Calculated properties

Na$_{2}$CdSiO$_{4}$ (C222$_{1}$), gallium incorporated on the silicon sublattice (GaSi), 1 out of 4
functional: PBEsol
substitution energy: 5.8 eV

sodium manganese dioxide (NaMnO$_{2}$) (P2/c)
functional: PBE
maximum local spin moment: 3.055 μ_B
experimental value: NaMnO2 (C2/m): ordered moment = 2.92 μB (for Mn, neutron powder diffraction)

hcp yttrium(10$\bar{1}$1) slab (P6$_{3}$/mmc), 5.4 Å thick film
functional: vdW-DF-C09
calculated band gap: 0.0 eV
experimental value: bulk Y (α, P63/mmc): band gap = 0 eV (a metal, no gap)

GaAl$_{2}$N$_{3}$ (P3m1), carbon incorporated on the nitrogen sublattice (CN) (site 2 of 6), 16.7% C-doped
functional: PBE+D3
remark: doubtful
net μ$_{spin}$ per cell: 0.211 μ_B
maximum local spin moment: 0.063 μ_B